HgCr(BF₄)₂ (#2) by r2SCAN+rVV10 => calculated smallest direct gap 1.92 eV
Sr₅Mn₃As₂F₁₀ (#8) by r2SCAN+U => E_form -3.2 eV/atom
Mn₄CBr₄ (#82) by a study of an altermagnet's splitting in HSE06 (with r2SCAN+rVV10's k-mesh correction) (remark: from a coarse k-mesh) => HSE06 mean altermagnetic band splitting 0.049 eV
AgMgO2 (I4/mcm) by DFT (r2SCAN) => ρ 5.64 g cm⁻³, energy above the lowest-energy combination of other phases 148 meV per atom, energy of cohesion 3.98 eV/atom
ScCo2C2 (P-3m1) by DFT (r2SCAN) => net spin moment 0.0 μB per atom
Sr₂HgPb (#225) by hybrid DFT (HSE06) => calculated smallest direct gap 0.35 eV
Ba₂Mn₂CuGaP₄ (#115) by DFT (r2SCAN) => E_form -0.9 eV/atom
Th₃PaO₈ (#166) by DFT (r2SCAN) => maximum magnetic moment on an individual atom 0.76 Bohr magnetons
Re2Os2Pt (P63/mmc) by DFT (r2SCAN) => E_form -0.1 eV/atom
PbPd₃O₆ (#65) by DFT (r2SCAN) (remark: the magnetic order is undecided) => net spin moment 0.1 μB per atom
MnCo₂Ga₅ (#131) by DFT (r2SCAN) => V/N 15 A^3/atom
Li₃Pd₄In₄ (#156) by r2SCAN+rVV10 => ρ 7.90 g cm⁻³, energy of cohesion 3.56 eV/atom, N(EF) 0.347 per eV per atom
YTiTaO₆ (#8) by DFT (r2SCAN) => V/N 13 A^3/atom
RhPd₅Pt₂ (#139) by DFT (PBE) => ρ 14.01 g cm⁻³, energy above the lowest-energy combination of other phases 24 meV per atom, energy of cohesion 4.42 eV/atom, N(EF) 2.02 per eV per atom
MnSiP₂ (#122) by hybrid DFT (HSE06) => calculated smallest direct gap 2.31 eV
Li₄CuCl₅ (#13) by DFT (r2SCAN) => V/N 18 A^3/atom
NiFeVO₅ (#15) by r2SCAN+U => maximum magnetic moment on an individual atom 3.96 Bohr magnetons, saturation magnetization 0.00 T, energy of the lowest non-ferromagnetic order relative to the ferromagnetic state -77 meV per magnetic atom
Ca₂CuO₂Cl₂ (#139), element: Cu by PBEsol+U+V (U and V by linear response) => fundamental gap from Hubbard-corrected PBEsol (PBEsol+U+V) 2.60 eV; vs observed: band gap = 2.0 eV (single crystal, 77 K, scanning tunnelling spectroscopy)
YZr2Nb2Fe8 (P6/mmm) by DFT (r2SCAN) => V/N 15 A^3/atom
C₂H₆SBr₄ (#11) by r2SCAN+D4 => net spin moment 0.0 μB per atom
LuAgOSe (#73) by hybrid DFT (HSE06) => calculated energy gap 2.5 eV
BiCuOTe (#129) by r2SCAN+rVV10 => ρ 8.99 g cm⁻³, energy above the lowest-energy combination of other phases 23 meV per atom, energy of cohesion 3.65 eV/atom
NaAg2 (Fd-3m) by DFT (PBE) => net spin moment 0.0 μB per atom
MnBeGe (#194) by r2SCAN+rVV10 => ρ 5.96 g cm⁻³, energy above the lowest-energy combination of other phases 162 meV per atom, energy of cohesion 3.82 eV/atom, N(EF) 0.19 per eV per atom
Ba₅PbP₂ (#15) by r2SCAN+rVV10 => net spin moment 0.0 μB per atom
URuB₄ (#65) by DFT (r2SCAN) => E_form -0.6 eV/atom
BaZnF₄ (#36) by DFT (r2SCAN) => net spin moment 0.0 μB per atom
Fe(OH)Cl₂·H₂O (#2) by r2SCAN+rVV10 => maximum magnetic moment on an individual atom 3.83 Bohr magnetons, saturation magnetization 0.00 T, energy of the lowest non-ferromagnetic order relative to the ferromagnetic state -24 meV per magnetic atom
Li₃TlTiSe₄ (#215) by r2SCAN+rVV10 => V/N 28 A^3/atom
MoRe2Se4 (P-1) by r2SCAN+rVV10 => ρ 8.81 g cm⁻³, energy of cohesion 5.24 eV/atom
β-BeO by DFT (r2SCAN) => net spin moment 0.0 μB per atom
Cu₂PdCl₄ (#12) by r2SCAN+rVV10 => net spin moment 0.0 μB per atom